Computed values

Within r2SCANh, triclinic SrSc₂Se₄O₁₂ (P1̄, no. 2) is found to have a volume of 15.1 Å³ per atom.
In the lab, SnO2 (P42/mnm) shows a volume of 11.91 Å³/atom (diffraction). orthorhombic SnO₂ (tin dioxide) (Fdd2, no. 43) was studied in r2SCAN+rVV10, where its volume equals 19.8 Å³ per atom.
Within r2SCAN meta-GGA, monoclinic SnAg₂Ba₂ (C2/c, no. 15) is found to have a volume of 31.0 Å³ per atom.
Within r2SCAN+D4, tetragonal ZrLiGe (P4/nmm, no. 129) is found to have a volume of 17.5 Å³ per atom.
Sc3Al2B2 (Cmmm) was studied in r2SCAN meta-GGA, where its volume equals 15.1 Å³ per atom.
tetragonal TaScGe (I4/mmm, no. 139) was studied in r2SCAN meta-GGA, where its volume equals 18.9 Å³ per atom.
hexagonal CuY₃GeSe₇ (P6₃, no. 173) was studied in r2SCAN meta-GGA, where its volume equals 23.5 Å³ per atom.
Experimentally, Pd3Y (Pm-3m) has a volume of 16.89 Å³/atom (diffraction). AuCu3-type Pd₃Y was studied in r2SCAN meta-GGA, where its volume equals 17.2 Å³ per atom.
Within r2SCAN meta-GGA, SrCaZn (Pnma) is found to have a volume of 34.2 Å³ per atom.
rhombohedral BiCaO₃ (R3, no. 146) was studied in r2SCAN meta-GGA, where its volume equals 14.9 Å³ per atom.
Within rev-vdW-DF2, 1T-silicon ditelluride is found to have a volume of 27.6 Å³ per atom.
Within r2SCAN meta-GGA, Cd2SnSiP4 (I-4) is found to have a volume of 23.3 Å³ per atom.